First-principles data

Compound, Symmetry, Functional, Volume [Å³ per atom], measured
La11AgNb4O28, Pm, HSE, 14.9, -
CaLa4O2N3, No. 166, r²SCAN+rVV10, 17.3, -
BiNi2ScO6, No. 146, HSE, 11.4, -
BaGdB4C4, No. 127, r²SCAN, 11.8, -
wurtzite magnesium sulfide, No. 186, r²SCAN, 22.7, MgS (Fm-3m): volume = 17.61 Å³/atom (diffraction)
Sc2WO6, No. 15, r²SCAN, 10.8, -
FeVSi2O6, C2/c, r²SCAN+U, 10.7, -
germanium monosulfide (GeS), No. 113, r²SCAN, 24.1, GeS (Pnma): volume = 20.48 Å³/atom (diffraction)
lead(II) sulfide (PbS), No. 14, r²SCAN+rVV10, 26.6, "PbS (Fm-3m): volume = 25.86 Å³/atom (120 K, diffraction)"
CaUZr22O24N16, No. 6, r²SCANh, 14.4, -
Co7Si18, No. 12, r²SCAN, 13.1, -
Rb2CaH2F2, No. 139, r²SCAN+rVV10, 20.3, -
In3AsSe3, Cm, HSEsol, 29.0, -
ScHf7Pt8Ge8, No. 216, r²SCAN, 19.3, -
GdAgHg2Cd12S16, No. 121, r²SCAN+rVV10, 25.3, -
Sr5Cr2N6, No. 15, r²SCAN, 17.0, -
Zn2Sn3Ta2O13, No. 2, r²SCAN, 11.7, -
InPaN2, No. 166, r²SCAN, 18.1, -
Y2ScPd3, No. 63, r²SCAN, 21.0, -
Cd2Be3Se4S, No. 1, r²SCAN+rVV10, 20.3, -
La3O4Cl, No. 123, r²SCAN, 19.5, -
KB4CN3, P63/mmc, r²SCAN, 13.4, -
HfNi14Al, P4/mmm, r²SCAN, 11.2, -
Zn2Si5O12, No. 5, r²SCAN, 13.2, -